{"compound": "trigonal MgZn3S3Te", "space_group": "P3m1", "system": "+4.5% shear strain between [0001] and [1-100]", "method": "SCAN", "calculated lowest direct bandgap [eV]": 0.743}
{"compound": "trigonal Cu2Al3", "space_group": "P-3m1", "system": "+0.8% uniaxial strain along [1-100]", "method": "MGGAC", "calculated electronic band gap [eV]": 0.00}
{"compound": "monoclinic V2Re2Mo3", "space_group": "C2/m", "method": "LDA (VWN)", "N(E) within ~0.2 eV of EF [states/eV per atom]": 0.653}
{"compound": "tetragonal K2BaSiSe4", "space_group": "I-42m", "method": "PBEsol+D3", "E_f [eV/atom]": -1.24}
{"compound": "In6NP4As", "space_group": "P3m1", "method": "DFT-HSE06", "calculated electronic band gap [eV]": 0.00}
{"compound": "hexagonal KRbLa2O4", "space_group": "P-6m2", "method": "LDA (VWN)", "directionally averaged hole effective mass (harmonic mean) [m₀]": 1.637}
{"compound": "tetragonal Pd2PtNi9", "space_group": "P4/mmm", "system": "on the lattice of Fe2PtNi9", "method": "DFT-PBEsol", "average nearest-neighbor distance ⟨dNN⟩ [Å]": 2.490, "⟨d⟩ from the Pd site to its 12 NNs [Å]": 2.492}
{"compound": "rhombohedral TlSbTe2", "space_group": "R-3m", "system": "at 1.5 GPa", "method": "DFT-r2SCAN", "lattice parameter a [Å]": 4.419, "cell length c [Å]": 23.26, "density ρ [g/cm^3]": 7.362, "average nearest-neighbor distance ⟨dNN⟩ [Å]": 3.143, "minimum first-shell coordination distance d_min of Te [Å]": 3.076, "first-shell Te bond distance (max.) [Å]": 3.342, "measured": "TlSbTe2 (R-3m) at ambient pressure: a = 4.425, c = 23.303 Å (diffraction), density = 7.26 g/cm³"}
{"compound": "tetragonal Mo8Sn", "space_group": "I4/mmm", "method": "PET-OMat-S (machine-learned potential)", "volume [Å³ per atom]": 16.5}
{"compound": "orthorhombic Mg2VO3", "space_group": "Immm", "system": "-2% uniaxial strain along [010]", "method": "DFT-PBEsol", "electron effective mass m* [m₀]": 0.41}
{"compound": "ScTaN2O", "space_group": "P4mm", "system": "at 10 GPa", "method": "DFT-HSE06", "volume [Å³ per atom]": 12.6}
{"compound": "trigonal MnNiS2O8", "space_group": "P-3m1", "method": "DFT-HSE06", "G_VRH [GPa]": 39.00, "Hill-averaged Young's modulus [GPa]": 103.4, "C11 [GPa]": 196.2, "C12 [GPa]": 89.80, "C13 [GPa]": 60.27, "C33 [GPa]": 117.2}